{"compound": "LaNi2Ge2", "space_group": "I4/mmm", "lab value": "a = 4.186, c = 9.904 Å (ThCr2Si2-type body-centred tetragonal, 300 K, powder XRD)", "method": "DFT (r2SCAN)", "lattice constant a [Å]": 4.184, "lattice constant c [Å]": 9.897, "density [g/cm³]": 7.696, "mean distance to the nearest neighbour [Å]": 2.548}
{"compound": "Al5 As1 P4", "space_group": "I-4m2", "system": "at 2 GPa", "method": "DFT (r2SCAN)", "lattice constant a [Å]": 3.872, "lattice constant c [Å]": 27.34, "density [g/cm³]": 2.705, "mean distance to the nearest neighbour [Å]": 2.364, "shortest distance from Al to its first shell of neighbours [Å]": 2.358, "longest distance from Al to its first shell of neighbours [Å]": 2.414}
{"compound": "In4NPAs2", "space_group": "P-42m", "method": "DFT (r2SCAN)", "lattice constant a [Å]": 5.769, "lattice constant c [Å]": 5.786, "density [g/cm³]": 5.641, "mean distance to the nearest neighbour [Å]": 2.382}
{"compound": "Ba4 S1 Se3", "space_group": "Cmmm", "system": "-2.4% biaxial strain in the (100) plane", "method": "DFT (r2SCAN)", "lattice constant a [Å]": 9.493, "lattice constant b [Å]": 12.87, "lattice constant c [Å]": 4.549, "density [g/cm³]": 4.891, "mean distance to the nearest neighbour [Å]": 3.208, "shortest distance from Ba to its first shell of neighbours [Å]": 3.181}
{"compound": "NbVC", "space_group": "P21/m", "method": "DFT (r2SCAN)", "lattice constant a [Å]": 4.787, "lattice constant b [Å]": 3.013, "lattice constant c [Å]": 5.224, "density [g/cm³]": 6.871, "mean distance to the nearest neighbour [Å]": 2.087, "β of the conventional cell [°]": 91.32}
{"compound": "In1 Ir1 Mg1 Zr1", "space_group": "F-43m", "method": "hybrid DFT (HSE06)", "lattice constant a [Å]": 4.651, "lattice constant b [Å]": 4.651, "lattice constant c [Å]": 6.578, "density [g/cm³]": 9.862, "mean distance to the nearest neighbour [Å]": 2.848, "mean distance from Zr to its 8 nearest neighbours [Å]": 2.848}
{"compound": "C1 N1", "space_group": "Pnnm", "system": "+0.5% biaxial strain in the (010) plane", "lab value": "C1 N1 (Pnnm): a = 3.935 Å (single crystal, synchrotron single-crystal XRD, on the paper's own axes)", "method": "DFT (r2SCAN)", "lattice constant a [Å]": 3.957, "lattice constant b [Å]": 5.281, "lattice constant c [Å]": 2.378, "density [g/cm³]": 3.477, "mean distance to the nearest neighbour [Å]": 1.433, "shortest distance from N to its first shell of neighbours [Å]": 1.433}
{"compound": "Li1 P1 S4 Zn1", "space_group": "I-4", "lab value": "a = 5.738, c = 8.914 Å (diffraction)", "method": "DFT (r2SCAN)", "lattice constant a [Å]": 5.760, "lattice constant c [Å]": 8.975, "density [g/cm³]": 2.583, "mean distance to the nearest neighbour [Å]": 2.142}
{"compound": "Mo1 W3", "space_group": "Pm-3n", "method": "DFT (r2SCAN)", "lattice constant a [Å]": 5.054, "density [g/cm³]": 16.66, "mean distance to the nearest neighbour [Å]": 2.601}
{"compound": "Ge1 S1 Se1 Sn1", "space_group": "R3m", "system": "+1.5% biaxial strain in the (0001) plane", "method": "DFT (r2SCAN)", "lattice constant a [Å]": 4.040, "lattice constant c [Å]": 21.00, "density [g/cm³]": 5.075, "mean distance to the nearest neighbour [Å]": 2.697, "shortest distance from Ge to its first shell of neighbours [Å]": 2.678, "longest distance from Ge to its first shell of neighbours [Å]": 3.062}
{"compound": "Cd1 Mg2 O4 Zn1", "space_group": "R-3m", "method": "DFT (r2SCAN)", "lattice constant a [Å]": 3.068, "lattice constant c [Å]": 30.44, "density [g/cm³]": 5.830, "mean distance to the nearest neighbour [Å]": 2.148, "shortest distance from Zn to its first shell of neighbours [Å]": 2.161, "longest distance from Zn to its first shell of neighbours [Å]": 2.161}
{"compound": "Si3 Sn1", "space_group": "Imm2", "system": "-0.8% uniaxial strain along [001]", "method": "hybrid DFT (HSE06)", "lattice constant a [Å]": 4.036, "lattice constant b [Å]": 13.27, "lattice constant c [Å]": 6.928, "density [g/cm³]": 3.634, "mean distance to the nearest neighbour [Å]": 2.413, "shortest distance from Si to its first shell of neighbours [Å]": 2.371}
{"compound": "rhombohedral ZnIn2S4", "system": "+0.5% biaxial strain in the (0001) plane", "lab value": "unstrained ZnIn2S4 ((III)a layered polytype, R3m): density 4.38 g/cm³; unstrained ZnIn2S4 (R3m): a = 3.85, c = 37.06 Å (hexagonal cell)", "method": "HSE06+D3", "lattice constant a [Å]": 3.897, "lattice constant c [Å]": 36.68, "density [g/cm³]": 4.370, "mean distance to the nearest neighbour [Å]": 2.435, "shortest distance from Zn to its first shell of neighbours [Å]": 2.303, "longest distance from Zn to its first shell of neighbours [Å]": 2.623}
{"compound": "Ag2 Al2 S1 Se2 Te1", "space_group": "C2", "method": "DFT (r2SCAN)", "lattice constant a [Å]": 12.40, "lattice constant b [Å]": 6.007, "lattice constant c [Å]": 6.060, "density [g/cm³]": 4.854, "mean distance to the nearest neighbour [Å]": 2.416, "β of the conventional cell [°]": 117.1}
{"compound": "CrB-type CaSi", "space_group": "Cmcm", "system": "-1% uniaxial strain along [100]", "lab value": "CaSi (Cmcm): a = 4.59, b = 10.795, c = 3.91 Å (diffraction, on the paper's own axes); unstrained CaSi (Cmcm): density 2.39 g/cm³", "method": "DFT (r2SCAN)", "lattice constant a [Å]": 4.500, "lattice constant b [Å]": 10.72, "lattice constant c [Å]": 3.911, "density [g/cm³]": 2.401, "mean distance to the nearest neighbour [Å]": 2.759, "shortest distance from Si to its first shell of neighbours [Å]": 2.443}
{"compound": "Al1 Cs1 Te2", "space_group": "C2/c", "method": "DFT (r2SCAN)", "lattice constant a [Å]": 8.320, "lattice constant b [Å]": 13.47, "lattice constant c [Å]": 6.570, "density [g/cm³]": 4.091, "mean distance to the nearest neighbour [Å]": 2.975, "β of the conventional cell [°]": 113.7}